1. MnAl2Ga [P63/mmc], spins up-up-down-down: DFT (LDA) (remark: doubtful) atomic volume 14.0 Å^3/atom
2. B20 CrGe [P213], at 6 GPa: DFT-HSE06 average DOS within approximately ±0.2 eV of the Fermi level 0.275 states/eV per atom, DOS spin polarization near E_F -99.94 %, maximum local spin moment 2.177 μB
3. GeSeTe, atomically thin sheet: DFT-r2SCAN work function 5.32 eV
4. CoPt2Cu3 [Pmmm]: r²SCAN-L (remark: doubtful: it includes the strain energy of another functional's geometry) formation energy per atom -0.07 eV per atom
5. Sc2Ru3Co [R-3m]: DFT-PBEsol B_0 197 GPa
6. rhombohedral Fr4CdP2 [R-3m, rhombohedral]: DFT-PBEsol frequency of the lowest Γ-point optical mode (negative values denote imaginary frequencies) 25.52 cm^-1
7. trigonal Ba3ScBi2O9 [P-3m1, trigonal]: MACE-MPA-0 (machine-learned potential) frequency of the lowest Γ-point optical mode (negative values denote imaginary frequencies) -55.19 cm^-1
8. orthorhombic ordered YSi0.5Ge0.5 [Amm2, orthorhombic]: r²SCAN+SOC average DOS within approximately ±0.2 eV of the Fermi level 0.449 states/eV per atom, average Fermi velocity 4.926 10⁵ m/s
9. tetragonal Ca5Ga4Pb [P4/mmm, tetragonal]: DFT (LDA) calculated band gap 0.00 eV
10. rhombohedral Hf3Ru4Zn [R-3m, rhombohedral]: AM05 average DOS within approximately ±0.2 eV of the Fermi level 0.517 states/eV per atom
11. monoclinic TaVSi6C8 [Pm, monoclinic], -1.5% uniaxial strain along [100]: DFT-r2SCAN longest Ta–X distance (X = first-shell neighbor) 2.103 angstrom, mean strain normal to the load axis 0.273 %
12. Ba4Zr3Te10 [I4/mmm]: MACE-MPA-0 (machine-learned potential) atomic volume 37.0 Å^3/atom
13. NbMoTe4 [P-3m1], +1% biaxial strain in the (0001) plane: GAM average DOS within approximately ±0.4 eV of the Fermi level 0.473 states/eV per atom
14. CsMg2Zn2As3 [Pmmm]: DFT-PBEsol hole effective mass m_h* harmonically averaged over directions 0.251 m_0
15. hexagonal lead(II) telluride [P6_3/mmc, hexagonal], +1% uniaxial strain along [0001]: DFT-HSE06 unit-cell edge length a 4.512 angstrom, cell parameter along the c axis 7.992 angstrom, density 7.891 g/cm^3, mean nearest-neighbour (NN) spacing 3.283 angstrom, d_min(Te–first shell) 3.283 angstrom, longest Te–X distance (X = first-shell neighbor) 3.283 angstrom [experimental value: unstrained PbTe (Fm-3m): density 8.2379 g/cm³ (single crystal, 303.2 K)]
16. monoclinic Na4HClBr2 [P2/m, monoclinic]: PET-OMAD-S (machine-learned potential) frequency of the lowest Γ-point optical mode (negative values denote imaginary frequencies) 28.78 cm^-1
17. orthorhombic Mn2Co2PdPt5Ni6 [Fmm2, orthorhombic]: PET-OMat-S (machine-learned potential) (remark: without LO-TO splitting) ω_max(Γ) 253 cm^-1
18. La2Ni3ZnSb4 [P-4m2], +1% uniaxial strain along [110]: DFT-PBEsol E(ε) − E(0) 0.261 meV/atom, uniaxial stress σ (positive in tension) 0.737 GPa
19. rhombohedral CdZn3S2Te2 [R3m, rhombohedral]: Stillinger-Weber (force field) stiffness matrix element C44 24.51 GPa, ν (Hill average) 0.340, aggregate compressional wave velocity V_P 4.939 km/s, shear sound speed (polycrystalline) 2.434 km/s, Debye temperature from elastic constants 278.3 K
20. BeZnSe2 [Cm]: DFT-HSE06 calculated E_g (direct) 3.465 eV
21. Hf2MoPt [P4/mmm]: PET-OMAD-S (machine-learned potential) frequency of the lowest Γ-point optical mode (negative values denote imaginary frequencies) 85.63 cm^-1
22. AgAuPbO2 [C2/c]: DFT-PBEsol (remark: doubtful) static relative permittivity 15.1
23. orthorhombic Hg4SnSe2Te3 [Imm2, orthorhombic]: DFT-r2SCAN formation energy per atom -0.15 eV per atom
24. ZrRh4Ga3 [R-3m], +2% biaxial strain in the (0001) plane: DFT-r2SCAN unit-cell edge length a 4.445 angstrom, cell parameter along the c axis 20.88 angstrom, density 9.928 g/cm^3, mean nearest-neighbour (NN) spacing 2.555 angstrom, d_min(Zr–first shell) 2.687 angstrom, longest Zr–X distance (X = first-shell neighbor) 3.076 angstrom
25. B20 cobalt monosilicide: DFT (LDA) (remark: doubtful: it includes the strain energy of another functional's geometry) formation energy per atom -0.79 eV per atom [experimental value: formation enthalpy -100 kJ/mol (298 K)]
26. monoclinic Cu2SiS3 [Cc, monoclinic], +3.6% shear strain between [100] and [010]: DFT-HSE06 mean nearest-neighbour (NN) spacing 2.178 angstrom, d_min(Si–first shell) 2.087 angstrom, longest Si–X distance (X = first-shell neighbor) 2.238 angstrom
27. monoclinic selenium [C2/c, monoclinic], +1% biaxial strain in the (001) plane, other dimensions held: r²SCAN+D3(BJ) calculated E_g (direct) 1.195 eV [experimental value: unstrained Se (P3221): smallest direct gap 1.95 eV (at an unstated temperature)]
28. CoPd2PtTe6 [R-3]: DFT-PBEsol atomic volume 22.3 Å^3/atom
29. NbCu3 [Pm-3m], on the lattice of NbRu3: MGGAC (remark: doubtful) average DOS within approximately ±0.2 eV of the Fermi level 1.655 states/eV per atom, maximum local spin moment 0.003 μB
30. triclinic C14H16As2S6 [P-1, triclinic], at 4 GPa: PBEsol+D3(BJ) calculated band gap 0.42 eV
31. tetragonal Y6Fe4AgAu [I4/mmm, tetragonal]: MACE-MPA-0 (machine-learned potential) stiffness matrix element C44 26.74 GPa, ν (Hill average) 0.256, aggregate compressional wave velocity V_P 3.578 km/s, shear sound speed (polycrystalline) 2.049 km/s, Debye temperature from elastic constants 244.0 K
32. chalcopyrite silver indium diselenide: DFT-r2SCAN formation energy per atom -0.53 eV per atom [experimental value: formation enthalpy -241.8 kJ/mol]